Simulation summary

hybrid DFT (HSE06) predicts that NbPmO4 (#15) (remark: 4f levels left out) has a theoretical smallest direct gap of 5.35 eV.
hybrid DFT (HSE06) predicts that GaTeCl (P1) has a theoretical smallest direct gap of 3.55 eV.
hybrid DFT (HSE06) gives phosphorus oxynitride (#5) a theoretical smallest direct gap of 7.22 eV.
hybrid DFT (HSE06) predicts that BaGaSnH (P3m1) has a theoretical smallest direct gap of 0.82 eV.
hybrid DFT (HSE06) gives LiZnI5 (P1) a theoretical smallest direct gap of 2.60 eV.
hybrid DFT (HSE06) gives Sn2RaP2 (#141) a theoretical smallest direct gap of 1.22 eV.
hybrid DFT (HSE06) predicts that CuAgI2 (#129) has a theoretical smallest direct gap of 2.26 eV.
hybrid DFT (HSE06) predicts that TiBe2O4 (#122) has a theoretical smallest direct gap of 4.47 eV.
DFT (r2SCAN) gives NaLi3N4O12 (#155) a theoretical smallest direct gap of 3.42 eV.
hybrid DFT (HSE06) gives InRhF6 (R-3) a theoretical smallest direct gap of 4.10 eV.
hybrid DFT (HSE06) gives rubidium tetrafluoroborate (#121) a theoretical smallest direct gap of 9.99 eV.
hybrid DFT (HSE06) gives ZrF4 (C2/c) a theoretical smallest direct gap of 7.15 eV.
hybrid DFT (HSE06) predicts that LiC2O2 (#12) has a theoretical smallest direct gap of 4.06 eV.
hybrid DFT (HSE06) gives Hg3SnF6 (C2/m) a theoretical smallest direct gap of 3.18 eV.
hybrid DFT (HSE06) predicts that Hg3Mg4F12 (#146) has a theoretical smallest direct gap of 4.28 eV and a theoretical SOC-corrected band gap of 4.12 eV.
hybrid DFT (HSE06) predicts that VTlOF4 (#75) has a theoretical smallest direct gap of 3.89 eV and a theoretical SOC-corrected band gap of 3.81 eV.
r2SCAN+rVV10 predicts that KSiPTe (#9) has a theoretical smallest direct gap of 1.59 eV.
hybrid DFT (HSE06) gives LiRaF3 (P63/mmc) a theoretical smallest direct gap of 9.35 eV and a theoretical SOC-corrected band gap of 9.15 eV.
hybrid DFT (HSE06) predicts that Ca2BCF3 (#64) has a theoretical smallest direct gap of 1.85 eV.
hybrid DFT (HSE06) predicts that Sn2ZnCaO6 (#146) has a theoretical smallest direct gap of 3.85 eV.
hybrid DFT (HSE06) predicts that Tl2SiSe3 (#2) has a theoretical smallest direct gap of 2.20 eV.
hybrid DFT (HSE06) gives LiAs3O4Cl2 (P1) a theoretical smallest direct gap of 3.85 eV.
hybrid DFT (HSE06) gives ordered Sc0.5Al0.5N (#26) a theoretical smallest direct gap of 4.27 eV.
hybrid DFT (HSE06) gives TlYTe2O6 (#14) a theoretical smallest direct gap of 4.02 eV.
DFT (r2SCAN) gives gallium monochloride (#63) a theoretical smallest direct gap of 2.19 eV.
hybrid DFT (HSE06) gives sodium tetrachlorogallate (#19) a theoretical smallest direct gap of 5.89 eV.
hybrid DFT (HSE06) predicts that TaRh2RbO6 (#148) has a theoretical smallest direct gap of 3.72 eV.
hybrid DFT (HSE06) gives beta-bismuth monoiodide a theoretical smallest direct gap of 1.25 eV. In experiments on it, the band gap is 0.09 eV (ARPES).
hybrid DFT (HSE06) gives MgZn2Cl6 (I212121) a theoretical smallest direct gap of 5.77 eV.
hybrid DFT (HSE06) gives monoclinic ZrO2 (P21/c) a theoretical smallest direct gap of 5.26 eV. In the lab, it shows a smallest direct gap of 5.3 eV (monoclinic, electron energy loss spectroscopy).
r2SCAN+rVV10 predicts that InTlCl2 (#166) has a theoretical smallest direct gap of 1.86 eV.
hybrid DFT (HSE06) predicts that ordered InTe0.25Se0.75 (#156) has a theoretical smallest direct gap of 0.98 eV.